Simulation summary

At the HSE06 hybrid DFT level, hexagonal SnZnMg [#194] (remark: doubtful) shows a density of states within about 0.2 eV of the Fermi level of 0.381 states/eV per atom. At the RS-DDH level, monoclinic HfK₂Cl₂I₄ [#12] shows a calculated band gap of 4.0 eV. At the r²SCAN+rVV10 level, orthorhombic CuMnCa₃O₅ [#44] shows a volume of 12 Å³ per atom. According to PET-MAD-S 1.6 (machine-learned potential), orthorhombic ordered InP₀.₂Sb₀.₈ [#44] has a bulk modulus of 46 GPa. At the r2SCAN meta-GGA level, trigonal SnAuSb [#156] (at 1.5 gigapascals) shows a lattice constant a of 4.083 Å, a lattice constant c of 5.058 Å, a density of 9.945 g/cm³, a mean distance to the nearest neighbour of 2.787 Å, a shortest distance from Sb to its first shell of neighbours of 2.782 Å and a longest distance from Sb to its first shell of neighbours of 2.782 Å. According to vdW-DF-cx, tetragonal Zn₅CuPd₂ [#139] has a volume of 13 Å³ per atom. At the r2SCAN meta-GGA level, orthorhombic AlIn₂BAs₄ [#38] (+1.5% biaxial strain parallel to (001)) shows a longest distance from B to its first shell of neighbours of 2.345 Å and a strain normal to the (001) plane of -1.445 %. At the MACE-MPA-0 (machine-learned potential) level, hexagonal Al₃Cu₂Y [#191] (remark: without LO-TO splitting) shows a top optical phonon of 415 cm⁻¹. At the DFT-LDA level, tetragonal SiS₂ [#137] shows a volume of 20 Å³ per atom. Experimentally, SiS2 (I-42d) has a volume of 21.34 Å³/atom (diffraction). According to GW (G0W0@HSE06), tetragonal AlAgO₂ [#122] has a calculated smallest direct gap of 3.427 eV. At the PET-MAD-S 1.6 (machine-learned potential) level, tetragonal AuPtTi [#129] shows a shear modulus (Hill average) of 47.10 GPa, a Young's modulus (Hill average) of 128.7 GPa, an elastic constant C11 of 182.0 GPa, an elastic constant C12 of 161.8 GPa, an elastic constant C13 of 126.6 GPa and an elastic constant C33 of 257.8 GPa. According to DFT (PBEsol), HfAuIn [F-43m] (remark: doubtful) has a static permittivity of 25. According to DFT (PBEsol), rhombohedral Zn₃Sn₂SSe₄ [#160] (remark: doubtful: differences from other cells or methods may come from unequal k-meshes, smearings or other settings; without LO-TO splitting) has a top optical phonon of 214 cm⁻¹. According to HSE06 hybrid DFT, tetragonal VZr [#129] has a volume of 18 Å³ per atom. According to DFT (PBEsol), tetragonal AgW₂Ta₂ [#139] (in the Ta₂W₂Ru lattice) has a resistivity times mean free path, ρλ (along c) of 17.80 10⁻¹⁶ Ω m². At the LAK level, SrRuRhP2 [I-4m2] shows an energy of formation of -1.0 eV per atom. At the r2SCAN meta-GGA level, tetragonal GaSc₂YN [#123] shows a resistivity times mean free path, ρλ (along c) of 20.50 10⁻¹⁶ Ω m². At the r2SCAN meta-GGA level, tetragonal IrPtBaGe₂ [#119] shows a lattice constant a of 4.097 Å, a lattice constant c of 13.11 Å, a density of 10.11 g/cm³ and a mean distance to the nearest neighbour of 2.672 Å. At the HSE06+D3(BJ) level, trigonal ordered Hf₀.₅Zr₀.₅S₂ [#164] (periodic 1/1 multilayer) shows a calculated band gap of 1.7 eV. At the PBE0-1/3 level, tetragonal FeK₂GeTe₄ [#121] shows a calculated band gap of 2.2 eV. According to r2SCAN meta-GGA, orthorhombic WNb₂Si₆ [#21] has an energy of formation of -0.4 eV per atom. According to HSEsol, monoclinic MoTeS₄ [#10] (+3% biaxial strain parallel to (100)) has a calculated band gap of 0.0 eV. According to r2SCAN meta-GGA, trigonal CdCsSbCl₆ [#149] has a lowest optical phonon at the zone centre (negative if imaginary) of 25.48 cm⁻¹, a mean electronic relative permittivity of 2.883, a long-wavelength refractive index (mean over directions) of 1.698 and a birefringence (extraordinary less ordinary index) of -0.154. According to optB88-vdW, orthorhombic SnAg₂BaS₄ [#23] has an energy of formation of -0.9 eV per atom.